DFT results

GeNi3Pd3Si2 (space group Pm), -3% uniaxial deformation along [100] by PET-OMat-S (machine-learned potential) -> volume per atom 13.1 Å3/atom
InSbSe2Te (space group R3m) by PET-OMAD-S+D3(BJ) (machine-learned potential) -> volume per atom 25.6 Å3/atom
spinel N4Zr3 by SCAN -> volume per atom 13.6 Å3/atom; vs experiment: N4Zr3 (I-43d): volume 10.94 Å³/atom (diffraction)
rutile WO2 (space group P42/mnm) by PBEsol -> volume per atom 11.0 Å3/atom; vs experiment: WO2 (P21/c): volume 11.09 Å³/atom (diffraction)
spinel AlO4V2 (space group Fd-3m) by PBEsol (remark: doubtful) -> volume per atom 9.6 Å3/atom; vs experiment: volume 9.82 Å³/atom (diffraction)
NbO5W (space group Pmc21) by PBEsol -> volume per atom 17.5 Å3/atom
Ti3MoAl8 (space group Imm2) by PET-OMat-S (machine-learned potential) -> volume per atom 15.7 Å3/atom
calcite-type BO3Ti by r2SCAN -> volume per atom 9.4 Å3/atom; vs experiment: volume 9.42 Å³/atom (diffraction)
delafossite CuRhO2 (space group R-3m) by SevenNet-l3i5 (machine-learned potential) -> volume per atom 12.2 Å3/atom; vs experiment: volume 11.71 Å³/atom (diffraction)
Hf2Si4TaTi (space group Pmmm) by MACE-MPA-0 (machine-learned potential) -> volume per atom 16.4 Å3/atom
Mn2O8SSe (space group Amm2), -1% (001) biaxial strain by PBE -> volume per atom 13.0 Å3/atom
BCo6HfZr (space group P4mm), -1.2% (100) biaxial strain by PBE -> volume per atom 11.9 Å3/atom
anatase HfO2 (space group I41/amd) by PBEsol -> volume per atom 14.0 Å3/atom; vs experiment: HfO2 (P21/c): volume 11.53 Å³/atom (diffraction)
Ti4MoN5 (space group R-3m) by PBE -> volume per atom 9.8 Å3/atom
CrMoO6 (space group P4/mmm), at 7.5 GPa by PBEsol (remark: doubtful) -> volume per atom 12.2 Å3/atom
AgScSe2 (space group I41/amd), -1% uniaxial deformation along [110] by MACE-MPA-0 (machine-learned potential) -> volume per atom 22.7 Å3/atom